Computed values

formula & symmetry & case & functional & calculated band gap [eV] & lab value \\
\hline
CdPbSeTe(11$\bar{2}$0) surface & R3m & 4.3 Å slab & HSE06 & 2.4 & - \\
NbSiAs(100) surface & P4/nmm & 10.5 Å slab & PBE & 0.0 & bulk NbSiAs (P4/nmm): band gap 0 eV (a metal, no gap) \\
AlCsBr$_{4}$(001) surface & Pnma & 5.1 Å slab & HSE06@PBE & 5.6 & - \\
monoclinic GaAlO3 & C2/m & (100) surface, 11.8 Å film & HSE06@PBE & 5.1 & GaAlO3 (alloy, R-3c): band gap 6.45 eV (film, XPS energy-loss onset) \\
ordered Hf$_{0.5}$Zr$_{0.5}$Se$_{2}$(11$\bar{2}$0) surface & R$\bar{3}$m & 9.9 Å slab & rev-vdW-DF2 & 0.0 & - \\
3R-WS2 & R3m & sheet, 1 layer & LDA & 1.9 & WS2 (R3m): optical gap 2.02 eV (film, 1 layer, photoluminescence band centre) \\
scheelite HfGeO$_{4}$(001) surface & - & 5.3 Å slab & LDA & 3.1 & - \\
In$_{3}$P$_{2}$As(100) surface & I$\bar{4}$m2 & 6.4 Å slab & HSE06@PBE & 1.2 & - \\